SiSn (P-6m2), -0.8% biaxial strain in the (0001) plane
functional: DFT-PBEsol
elastic stiffness constant C$_{44}$: 27.84 GPa
total energy per atom referenced to zero strain: 1.706 meV/atom
mean in-plane stress σ$_{∥}$ (positive = tensile): -1.219 GPa
Poisson's ratio from the Hill-averaged bulk and shear moduli: 0.257
longitudinal acoustic velocity (polycrystalline average): 5.008 km/s
transverse acoustic velocity v$_{T}$ in polycrystalline form: 2.863 km/s

Mg$_{3}$Sb$_{2}$ (P-3m1), at 1 GPa
functional: PET-OMAD-S (machine-learned potential)
elastic stiffness constant C$_{44}$: 20.03 GPa
Poisson's ratio from the Hill-averaged bulk and shear moduli: 0.311
longitudinal acoustic velocity (polycrystalline average): 4.212 km/s
transverse acoustic velocity v$_{T}$ in polycrystalline form: 2.204 km/s
Θ$_{D}$ (elastic): 250.5 K
measured: Mg3Sb2 (P-3m1) at ambient pressure: longitudinal speed of sound 3.79 km/s, transverse speed of sound 1.98 km/s, Debye temperature 241 K (single crystal, calorimetric, T^3 term of low-temperature heat capacity)

Ga$_{2}$Se$_{3}$ (R-3c)
functional: DFT-PBEsol
elastic stiffness constant C$_{44}$: 11.16 GPa
Poisson's ratio from the Hill-averaged bulk and shear moduli: 0.381
longitudinal acoustic velocity (polycrystalline average): 4.109 km/s
transverse acoustic velocity v$_{T}$ in polycrystalline form: 1.804 km/s
Θ$_{D}$ (elastic): 218.8 K

tetragonal ZnF$_{2}$
functional: DFT-PBEsol
elastic stiffness constant C$_{44}$: 34.48 GPa
maximum zone-centre phonon frequency ω$_{max}$ of the modelled cell: 507.4 cm-1
Poisson's ratio from the Hill-averaged bulk and shear moduli: 0.356
longitudinal acoustic velocity (polycrystalline average): 5.698 km/s
transverse acoustic velocity v$_{T}$ in polycrystalline form: 2.694 km/s
Θ$_{D}$ (elastic): 398.0 K
measured: C44 39.5 GPa, Poisson's ratio 0.341 (rutile, 298 K, Hill average of single-crystal constants, ultrasonic pulse), longitudinal speed of sound 5.737 km/s (rutile, 298 K, Hill average of single-crystal constants, ultrasonic pulse), transverse speed of sound 2.818 km/s (rutile, 298 K, Hill average of single-crystal constants, ultrasonic pulse), Debye temperature 294 K (rutile, from Moessbauer effect, Zn-67 Moessbauer)